Calculated properties

Sc2S3 (scandium sesquisulfide) (space group C2/m), uniaxially strained by +1% along [010], zero transverse strain | r2SCAN | calculated smallest direct gap 1.935 eV; vs measured: unstrained Sc2S3 (Fddd): band gap = 2.8 eV
Mg2SiGeO6 (space group Cm) | GW (G0W0@PBE) | calculated smallest direct gap 6.482 eV
AgAlSSe (space group Cc) | PBE0@PBE | calculated smallest direct gap 3.381 eV
SiGe9 (space group Imm2) | GFN1-xTB (tight binding) (remark: doubtful: the gap is so narrow that the bands may be crossed or inverted) | calculated smallest direct gap 0.091 eV
AlBP2 (space group R3m) | HSE03 | calculated smallest direct gap 2.199 eV
AlInSb2 (space group P-4m2), -0.75% uniaxial strain along [001] | HSE06@PBE | calculated smallest direct gap 1.376 eV
magnesium cadmium oxide MgCd2O3 (space group P-3m1), biaxially strained by -1% in the (0001) plane | GLLB-SC | calculated smallest direct gap 1.964 eV
Mg3S2Se (space group P3m1) | PBEsol | calculated smallest direct gap 2.726 eV
silver lithium copper sulfide AgLi2CuS2 (space group P-6m2), P = 4 GPa | PBEsol | calculated smallest direct gap 0.193 eV
Cd4SnSiO8 (space group I-4), +1.5% uniaxial strain along [001], other dimensions held | HSE06@PBE | calculated smallest direct gap 2.513 eV
LiTaO3 (space group Cmcm) | HSE06@PBE | calculated smallest direct gap 5.608 eV; vs measured: LiTaO3 (R3c): smallest direct gap = 4.9 eV (298 K)
SnSi7 (space group I-42m), on the lattice of GeSi7 | HSE06@PBE | calculated smallest direct gap 1.058 eV
Cs2SnI6 (cesium hexaiodostannate(IV)) (space group Fm-3m) | PW91 | calculated smallest direct gap 0.215 eV
Pb2ZrTiO6 (lead zirconate titanate 50/50) (space group Fm-3m) | PBEsol | calculated smallest direct gap 2.426 eV
Sn2WSiO8 (space group R3m), P = 1 GPa | HSEsol | calculated smallest direct gap 3.423 eV
MoW3S2Se6, sheet, -3% biaxial strain in its plane | HSE06@PBE | calculated smallest direct gap 2.009 eV
Ge2SiN4 (space group P21/m), biaxially strained by -1.5% in the (001) plane | LAK | calculated smallest direct gap 3.728 eV
gold bismuth aluminum oxide Au2BiAlO4 (space group P-3m1) | HSE06 | calculated smallest direct gap 1.420 eV
hexagonal lanthanum oxysulphide (space group P-3m1), biaxially strained by -1.2% in the (11-20) plane | LDA | calculated smallest direct gap 3.154 eV
magnesium zinc scandium oxide MgZnSc4O8 (space group F-43m) | PBE | calculated smallest direct gap 3.645 eV
CsPbClI2 (space group P4/mmm) | PBE | calculated smallest direct gap 1.551 eV
cesium aluminum gallium sulfide Cs2AlGaS4 (space group C2), biaxially strained by -2.4% in the (001) plane | LDA | calculated smallest direct gap 3.045 eV
hafnium zirconium titanium oxide HfZrTi2O8 (space group Pm), biaxially strained by -0.8% in the (001) plane | PBEsol | calculated smallest direct gap 3.389 eV
SnZrGe2Si2N8 (space group Pm), +3% biaxial strain parallel to (010), zero out-of-plane strain | r2SCANh | calculated smallest direct gap 2.459 eV
NaNbSeS (space group P-6m2), uniaxial strain ε = -2.25% along [0001] | PBE | calculated smallest direct gap 0.821 eV
cadmium zinc oxide CdZnO2 (space group P3m1) | r2SCAN | calculated smallest direct gap 0.229 eV
ScLuAl2O6 (space group P21/c), at 12 GPa | rev-vdW-DF2 | calculated smallest direct gap 2.915 eV
BiCl3 (bismuth trichloride) (space group Pm-3m), +2% biaxial strain parallel to (001), zero out-of-plane strain | HSEsol | calculated smallest direct gap 1.633 eV
strontium palladium oxide Sr2PdO3 (space group Immm) | GW (G0W0@PBEsol) | calculated smallest direct gap 1.968 eV
gallium aluminum oxide GaAlO3 (space group R3m), uniaxial strain ε = -3% along [1-100] | HSE06@PBE | calculated smallest direct gap 3.731 eV; vs measured: GaAlO3 (alloy, R-3c): band gap = 6.45 eV (film, XPS energy-loss onset)
InGa2AlAs4 (space group Pm) | PBE+D3 | calculated smallest direct gap 0.404 eV
magnesium cadmium oxide Mg5CdO6 (space group C2/m), +1.5% biaxial strain parallel to (001), zero out-of-plane strain | HSE06@PBE | calculated smallest direct gap 4.342 eV